Calculated properties

BLYP predicts that the (11-20) surface plane of ZnSnAsSb in #160 (4.3 Å film) has a VBM depth below vacuum of 4.58 eV.
PBEsol gives SnSi2N4 in #11 a calculated bandgap of 2.19 eV.
MACE-MPA-0 (machine-learned potential) gives a neutral H interstitial defect in Sc2InAlO6 in #146 (40-atom cell, from the pure elements) a formation enthalpy of 0.20 eV.
r2SCAN gives a 2D form of ZrSnS2Se2 a unit-cell parameter a of 3.746 Å, a length of lattice vector b of 6.589 Å, an average nearest-neighbor distance ⟨d_NN⟩ of 2.587 Å, a vertical distance between the top and bottom atoms of 3.045 Å and an average distance d_avg from Zr to the 6 nearest atoms of 2.653 Å.
r2SCAN predicts that Sn4Se5S3 in P1 has an average volume per atom of 31.1 Å³ per atom.
r2SCAN predicts that CoNi in #227 has a magnetic moment of 1.26 μB/atom. As measured, CoNi (alloy, Fm-3m) has a saturation moment per atom of 1.235 μB (magnetic induction).
PBE gives Ru4AlGe3 in #229 a polycrystalline shear modulus in the Voigt-Reuss-Hill approximation of 78.08 GPa, a VRH Young's modulus of 208.7 GPa, a max. Γ phonon freq. (computed cell) of 301.9 cm⁻¹, a formation energy referenced to the Pm-3m phases of RuGe and RuAl of -20.89 meV per atom, a VRH Poisson's ratio of 0.336 and a polycrystalline P-wave velocity of 5.689 km/s.
r2SCAN+D4 gives the (11-20) surface plane of wurtzite GaAs (10.2 Å film) a conduction band minimum below the vacuum level of 3.79 eV. Measurements on GaAs (cubic, F-43m) find an electron affinity of 4.07 eV.
PBE gives the (100) surface of PdNiGe2 in Pmn21 (5.3 Å film) (remark: doubtful: it includes the strain energy of another functional's geometry) a surface energy σ of 1.27 J m⁻².
PBEsol+D3(BJ) predicts that a sheet of Ga3Se2S in Cm (1 layer) (remark: doubtful) has a VBM depth below vacuum of 6.07 eV.
PBE predicts that HfWN2 in P-6 has an average volume per atom of 11.7 Å³ per atom.
HSE06@PBE predicts that Ba2GeSe2TeS in #6 has a calculated bandgap of 2.03 eV.
HSE06 gives a thin (111)-oriented layer of Cs2GeCl6 (about 11 Å thick) a calculated bandgap of 3.66 eV.
WC gives ZnCdSn2As2P2 in #1 (remark: doubtful: it includes the strain energy of another functional's geometry) a formation energy referenced to the Cc phases of ZnSnAsP and CdSnAsP of 5.295 meV per atom.
PBE0@PBE gives the (0001) surface of GaAlO3 in R-3 (8.8 Å film) a conduction band minimum below the vacuum level of 2.07 eV.
BLYP predicts that the (11-20) surface plane of MgAg in #166 (7.5 Å film) (remark: doubtful: it includes the strain energy of another functional's geometry) has a surface energy σ of 0.56 J m⁻².
PBEsol predicts that Al4BAs5 in #44 has a ΔE_f of -0.26 eV per atom.
SevenNet-0 (machine-learned potential) predicts that La2YAlO6 in P21 has a polycrystalline shear modulus in the Voigt-Reuss-Hill approximation of 47.60 GPa, a VRH Young's modulus of 123.9 GPa, a max. Γ phonon freq. (computed cell) of 698.3 cm⁻¹, a formation energy referenced to the Cmc21 phases of La3AlO6 and Y3AlO6 of 2.731 meV per atom, a VRH Poisson's ratio of 0.301 and a polycrystalline P-wave velocity of 5.601 km/s.
PBE gives the (001) surface plane of trirutile Fe2TeO6 (9.0 Å film) (remark: not the ground state) a VBM depth below vacuum of 5.57 eV.
LDA gives a (10-10) film of Ta2NbP3 (about 10 Å thick ({11-20} on the underlying hexagonal axes)) a calculated bandgap of 0.00 eV.
rev-vdW-DF2 predicts that a sheet of MgCl2 in Pmma (3 layers) has a VBM depth below vacuum of 7.72 eV.
PBE predicts that Zr substituting for Lu in LuIn3 in #221 (1 in 8) (remark: doubtful: it includes the strain energy of another functional's geometry) has an energy of substitution of 0.49 eV.
vdW-DF-cx gives the (111) surface of L12 Fe3Pt in Pm-3m (6.5 Å film) a density of states within about 0.2 eV of the Fermi energy of 1.286 states/eV per atom, a spin polarisation near the Fermi level of -76.73 % and a maximum spin magnetic moment on a single atom of 2.943 Bohr magnetons.
PW91 predicts that NiAg3Cu4 in #8 has a magnetic moment of 0.00 μB/atom.
HSE06@PBE gives a 2D form of WMoSe4 in #59 (2 layers) a calculated E_g (direct) of 1.818 eV. Experimentally, bulk WMoSe4 (alloy, P63/mmc) has a smallest direct gap of 1.56 eV (optical absorption at room temperature).
PET-MAD-S 1.6 (machine-learned potential) gives K5Sr2Sb3 in #139 a polycrystalline shear modulus in the Voigt-Reuss-Hill approximation of 10.92 GPa, a VRH Young's modulus of 27.12 GPa, an elastic stiffness coefficient c11 of 33.15 GPa, an elastic stiffness coefficient c12 of 11.50 GPa, an elastic stiffness coefficient c13 of 10.24 GPa and an elastic stiffness coefficient c33 of 28.10 GPa.
LDA gives K2BrCl in #123 an average high-frequency dielectric constant of 2.538, a direction-averaged n(0) of 1.593 and a double refraction (n_e − n_o) of -0.003.
PBE+D3(BJ) predicts that the (001) surface plane of KSbO2 in #15 (6.9 Å film) has a VBM depth below vacuum of 4.42 eV.
PBEsol predicts that the (0001) surface plane of Te-I (7.9 Å film) (remark: doubtful: it includes the strain energy of another functional's geometry) has a surface energy σ of 0.69 J m⁻².
MACE-MPA-0 (machine-learned potential) predicts that Y2ScAl5N8 in #1 has an average volume per atom of 11.6 Å³ per atom.
PBEsol predicts that the (100) surface of TaNb3V2C6 in C2/m (13.8 Å film) has an average nearest-neighbor distance ⟨d_NN⟩ of 2.105 Å, a slab thickness between the outermost nuclei of 12.35 Å and a shortest interatomic distance d_min of 1.962 Å.
r2SCAN predicts that the (001) surface plane of B20 RhGe in #198 (7.3 Å film) has a density of states within about 0.2 eV of the Fermi energy of 0.586 states/eV per atom.